First-principles data

According to WC, cubic SrTiO3 has a computed smallest direct gap of 2.155 eV. Experimentally, it has a smallest direct gap of 3.77 eV (cubic perovskite, single crystal, 300 K, spectroscopic ellipsometry).
At the PBE0@PBE level, ordered Mg0.5Zn0.5O [Pmn21] (on the lattice of CdZnO2) shows a computed smallest direct gap of 3.663 eV. Experimentally, Mg0.5Zn0.5O (alloy, P63mc) has a band gap of 4.5 eV (film).
According to DFT (LDA), ZnHfO3 [R3c] has a computed smallest direct gap of 3.317 eV.
At the DFT-PBE level, NiSi3P4 [I-42m] shows a computed smallest direct gap of 0.511 eV.
According to LAK, InAlPAs [P3m1] has a computed smallest direct gap of 1.516 eV.
At the DFT-PBEsol level, Pb5CdTe6 [C2/m] shows a computed smallest direct gap of 0.869 eV.
According to r2SCAN+rVV10, RbVCrO6 [Imma] (at 6 GPa) has a computed smallest direct gap of 1.097 eV.
According to PBE0@PBE, Ta2O5 [Pmm2] (+1% biaxial strain in the (001) plane) has a computed smallest direct gap of 4.993 eV. As measured, unstrained Ta2O5 (Amm2) has a band gap of 4.0 eV (powder, diffuse reflectance).
According to DFT-PBE, ordered GeS0.5Se1.5 [C2] (+2% biaxial strain in the (100) plane, other dimensions held) has a computed smallest direct gap of 1.853 eV.
At the GLLB-SC level, Al3B5N8 [Cm] (+2% uniaxial strain along [100], other dimensions held) shows a computed smallest direct gap of 5.614 eV.
At the HSEsol level, CsNaPb2Br6 [P4/mmm] (at 1 GPa) shows a computed smallest direct gap of 2.018 eV.
According to mBJ, Ca2ZrSnO6 [Fm-3m] has a computed smallest direct gap of 5.447 eV.
According to DFT-HSE06, scheelite-type LuVO4 [I41/a] has a computed smallest direct gap of 4.125 eV. Experimentally, LuVO4 (I41/amd) has a band gap of 3.76 eV (optical absorption).
At the PBE0 level, Sc3Si2N3O4 [I-4m2] shows a computed smallest direct gap of 4.223 eV.
According to PBE+D3(BJ), AgCuO [Cmcm] (-3% biaxial strain in the (100) plane) has a computed smallest direct gap of 0.920 eV.
According to vdW-DF-cx, MgBi2TiS6 [R3] has a computed smallest direct gap of 0.922 eV.
According to GW (G₀W₀@LDA), TiO2 [P42/nmc] (on the lattice of HfO2) has a computed smallest direct gap of 3.289 eV. In experiments on unstrained TiO2 (anatase, I41/amd), the smallest direct gap is 3.5 eV.
According to vdW-DF-C09, BAl2N3 [P3m1] has a computed smallest direct gap of 4.018 eV.
According to LAK, fluorite-type RuO2 (at 6 GPa) has a computed smallest direct gap of 1.553 eV.
At the r2SCAN+rVV10 level, W2Se3Te [P-3m1] shows a computed smallest direct gap of 1.323 eV.
According to HSE06@PBE, KLiTa2O6 [Pmm2] has a computed smallest direct gap of 4.160 eV.
According to HSE06@PBE, a sheet of MoSeTe has a computed smallest direct gap of 1.594 eV.
At the GFN1-xTB (tight binding) level, WMoS3Se [P3m1] (+2% biaxial strain in the (0001) plane, other dimensions held) shows a computed smallest direct gap of 0.689 eV.
At the AM05 level, ordered Zr0.5Hf0.5O2 [P-4m2] (-1% biaxial strain in the (001) plane) shows a computed smallest direct gap of 4.417 eV.
At the DFT (LDA) level, Ge2ZrSiO6 [P4/mmm] shows a computed smallest direct gap of 1.229 eV.
At the DFT-PBE level, BaPbTi2O6 [Fm-3m] shows a computed smallest direct gap of 1.913 eV.
According to PBE+D3(BJ), ordered W0.75Mo0.25S2 [P-6m2] (+1.2% uniaxial strain along [0001]) has a computed smallest direct gap of 1.507 eV. In experiments on W0.75Mo0.25S2 (alloy, P63/mmc), the optical gap is 1.9 eV (1 layer, reflectance contrast at room temperature).
According to PBE0, ordered Ge0.25Si0.75 [P3m1] (-2.4% biaxial strain in the (0001) plane) has a computed smallest direct gap of 2.436 eV.
At the DFT-HSE06 level, Y2BiNbO7 [Imma] shows a computed smallest direct gap of 3.124 eV.
According to DFT-PBE, W3MoSe6Te2 [P3m1] has a computed smallest direct gap of 1.117 eV.
According to GW (G₀W₀@PBE), tetragonal CuI has a computed smallest direct gap of 2.360 eV. Experiment gives CuI (F-43m) a band gap of 2.95 eV (298 K).
At the r2SCAN+rVV10 level, SnSSe [Cm] shows a computed smallest direct gap of 0.707 eV.